Simulation summary

Q: What does rev-vdW-DF2 give for TaNbMo2Se8 (Pmm2)?
A: The cell volume per atom is 21.3 Å^3/atom.

Task: estimate the r²SCAN result for CsRbNi2Cl6 (P-6m2).
Answer: cell volume per atom 26.0 Å^3/atom

Q: What does r²SCAN give for ScGaGeSiO7 (P1)?
A: The cell volume per atom is 11.3 Å^3/atom.

Experiment gives MoO3 (Pnma) a volume of 12.69 Å³/atom (diffraction).
Task: estimate the r²SCAN result for molybdic oxide (P4/nmm).
Answer: cell volume per atom 14.2 Å^3/atom

As measured, NiTiO3 (R-3) has a volume of 10.08 Å³/atom (diffraction).
Q: What does SevenNet-l3i5 (machine-learned potential) give for ilmenite NiTiO3 (R-3)?
A: The cell volume per atom is 10.4 Å^3/atom.

Q: What does PBE+D3(BJ) give for HfSTe (P3m1)?
A: The cell volume per atom is 25.1 Å^3/atom.

When SrSe (Fm-3m) is measured, the volume is 30.23 Å³/atom (diffraction).
Q: What does LDA give for rock-salt SrSe (Fm-3m)?
A: The cell volume per atom is 28.9 Å^3/atom.

Task: estimate the PET-OMat-S (machine-learned potential) result for Li3SbSe3 (R-3).
Answer: cell volume per atom 23.4 Å^3/atom

Q: What does GGA-PBEsol give for Mg3ZnO4 (Pm-3m)?
A: The cell volume per atom is 9.4 Å^3/atom.

Measurements on LaHg (Pm-3m) find a volume of 28.25 Å³/atom (diffraction).
Q: What does GGA-PBEsol give for CsCl-type LaHg (Pm-3m)?
A: The cell volume per atom is 27.6 Å^3/atom.

Experimentally, ZrSi (Cmcm) has a volume of 17.49 Å³/atom (diffraction).
Q: What does GGA-PBEsol give for beta-ZrSi (Cmcm)?
A: The cell volume per atom is 17.2 Å^3/atom.

Task: estimate the GGA-PBEsol result for ScIn6GaO12 (R3).
Answer: cell volume per atom 12.2 Å^3/atom

Q: What does LDA give for vanadium(IV) sulfide (P-3m1)?
A: The cell volume per atom is 15.4 Å^3/atom.

Task: estimate the GGA-PBE result for Au3In2Bi (C2/m).
Answer: cell volume per atom 23.6 Å^3/atom

Task: estimate the GGA-PBEsol result for Y2ScAl5N8 (P1).
Answer: cell volume per atom 10.5 Å^3/atom

Q: What does GGA-PBEsol give for WMo3 (Immm)?
A: The cell volume per atom is 15.4 Å^3/atom.